YScN2 in P4/mmm
functional: DFT (PBE)
c44: 138.7 GPa
Hill-averaged Poisson ratio: 0.195
longitudinal sound velocity vl (polycrystalline): 8.317 km s⁻¹
transverse acoustic velocity vT in polycrystalline form: 5.118 km s⁻¹
Debye temperature (elastic): 710.7 K

Janus SnSSe, external pressure of 2 GPa
functional: MACE-MPA-0+D3(BJ) (machine-learned potential)
volume per atom: 22.5 A^3/atom

Sb2Al3As5 in R3m
functional: SevenNet-0 (machine-learned potential)
remark: without LO-TO splitting
highest optical phonon frequency at Γ: 302 cm⁻¹

titania (TiO2) in P3121, uniaxial strain ε = -1.5% along [0001]
functional: DFT (PBE)
average transverse strain: 0.643 %

ZrSiGe2 in P3m1
functional: DFT (PBEsol)
remark: doubtful: it includes the strain energy of another functional's geometry
formation energy from the elements: 0.21 eV/atom

D03 Mn3Ga in Fm-3m, at the lattice parameters of Ru3Ga
functional: DFT (LDA)
calculated band gap: 0.00 eV
experiment: unstrained Mn3Ga (tetragonal DO22, I4/mmm): band gap 0 eV (a metal, no gap)

BaMnNiF7 in C2
functional: PBE+U
lattice constant a: 10.83 angstrom
b: 9.916 angstrom
lattice parameter c: 5.756 angstrom
cell angle beta (conventional cell): 117.5 degrees

Ti2NbVN4 in C2/m
functional: DFT (PBEsol)
formation energy from the elements: -1.59 eV/atom

IrNi7Si8 in Cm, (001) in-plane biaxial strain of +1%
functional: PET-OMat-S (machine-learned potential)
E(ε) − E(0): 2.113 meV atom⁻¹
average in-plane stress (σxx + σyy)/2 (tensile > 0): 2.627 GPa

CdHgTe2 in P3m1, +1.5% biaxial strain in the (0001) plane
functional: PET-MAD-S 1.6+D3(BJ) (machine-learned potential)
E(ε) − E(0): 3.562 meV atom⁻¹
average in-plane stress (σxx + σyy)/2 (tensile > 0): 1.078 GPa

SbTe in Fm-3m, started as R-3m
functional: AM05
remark: doubtful
mean density of states in a window of roughly ±0.2 eV centred on EF: 0.658 states/eV per atom

B2 ZnTi in Pm-3m
functional: DFT (r2SCAN)
volume per atom: 15.2 A^3/atom

TiTaN2 in P3m1, (0001) in-plane biaxial strain of +2.4%
functional: DFT (PBEsol)
volume per atom: 12.6 A^3/atom

AgCuPdSn in R3m, external pressure of 6 GPa
functional: PBEsol+D3(BJ)
mean density of states in a window of roughly ±0.2 eV centred on EF: 0.326 states/eV per atom

3C-germanium carbide, +3.6% [111] uniaxial strain, lateral dimensions fixed
functional: PET-OMAD-S (machine-learned potential)
remark: without LO-TO splitting
highest optical phonon frequency at Γ: 643 cm⁻¹

ScInN2 in P4/mmm
functional: DFT (r2SCAN)
theoretical density: 6.431 g cm⁻³
mean nearest-neighbour distance: 2.290 angstrom

TiSiC2 in P63mc, at the lattice parameters of MoSiC2
functional: DFT (PBE)
mean nearest-neighbour distance: 1.933 angstrom
mean distance d_avg of the 4 nearest atoms from the Ti site: 2.040 angstrom

IrNbS4, isolated sheet
functional: hybrid DFT (HSE06)
electron affinity (EA): 4.65 eV

titanium orthosilicate (TiSiO4) in Cmmm
functional: HSE03
calculated band gap: 2.31 eV

NiPt in P-6m2
functional: DFT (PBEsol)
net spin moment: 0.51 μ_B/atom
experiment: Ni0.5Pt0.5 (alloy, Fm-3m): saturation moment per atom 0.22 μB (average moment per atom)

YSc2InN4 in P2/m, +4.5% [100]/[010] shear strain
functional: DFT (PBE)
remark: doubtful: it includes the strain energy of another functional's geometry
E(ε) − E(0): 10.58 meV atom⁻¹

Mo3WS8, sheet, +3.2% biaxial strain in its plane
functional: DFT (PBE)
calculated band gap: 1.01 eV

Ge3Si3P8 in Pm
functional: DFT (PBEsol)
theoretical density: 3.101 g cm⁻³
mean nearest-neighbour distance: 2.268 angstrom
lattice constant a: 9.512 angstrom
b: 3.626 angstrom
lattice parameter c: 9.623 angstrom
cell angle beta (conventional cell): 117.5 degrees

zinc blende ZnTe
functional: DFT (PBE)
remark: doubtful
mean clamped-ion dielectric constant: 9.226
experiment: electronic permittivity 7.3 (zincblende)

Cr4GaAlC2 in P-6m2
functional: DFT (PBE)
lattice constant a: 2.853 angstrom
lattice parameter c: 12.62 angstrom
theoretical density: 6.139 g cm⁻³
mean nearest-neighbour distance: 2.136 angstrom
shortest Al nearest-neighbour distance: 2.670 angstrom
longest center-to-vertex distance in the Al coordination polyhedron: 2.853 angstrom

La2FeScO6 in R-3
functional: rSCAN
max. atomic spin moment ms: 4.092 Bohr magnetons

CaNiB3O7 in Cmme
functional: DFT (r2SCAN)
net spin moment: 0.08 μ_B/atom

Cd4ZnHgTe6 in Pm, uniaxial strain ε = +2.25% along [010]
functional: PET-OMat-S (machine-learned potential)
E(ε) − E(0): 2.112 meV atom⁻¹
longitudinal stress in uniaxial tension (+) or compression (−): 0.851 GPa

CoPt in P63/mmc
functional: DFT (PBEsol)
net spin moment: 1.09 μ_B/atom
experiment: CoPt (tetragonal, P4/mmm): saturation moment per atom 1.18 μB (low temperature)

HfSnO4 in C2/m
functional: DFT (PBE)
formation energy from the elements: -2.51 eV/atom

KAgBrI in R3m
functional: DFT (PBE)
theoretical density: 4.342 g cm⁻³
mean nearest-neighbour distance: 3.099 angstrom
lattice constant a: 4.601 angstrom
lattice parameter c: 22.14 angstrom
mean distance d_avg of the 6 nearest atoms from the K site: 3.414 angstrom

CaMgS2 in R-3m
functional: PET-OMAD-S+D3(BJ) (machine-learned potential)
formation energy from the elements: -2.01 eV/atom